Computed values

At the HSE06+D3(BJ) level, VZrS3Se (#8) shows a net spin moment of 0.17 μB per atom.
At the WC level, cadmium gallium oxide (#111) (+2.4% (001) biaxial strain) shows a calculated bandgap of 1.40 eV. As measured, unstrained CdGa2O4 (Fd-3m) has a band gap of 3.5 eV (powder, diffuse reflectance).
According to PET-OMAD-S (machine-learned potential), PbAg2Se2 (#164) has a Voigt–Reuss–Hill shear modulus of 16.85 GPa, a modulus of elasticity (Hill average) of 46.12 GPa, a second-order elastic constant C11 of 80.01 GPa, a second-order elastic constant C12 of 47.67 GPa, a second-order elastic constant C13 of 47.02 GPa and a second-order elastic constant C33 of 82.04 GPa.
At the SCAN level, WVIr2 (P4/mmm) shows a volume of 13.8 Å³ per atom.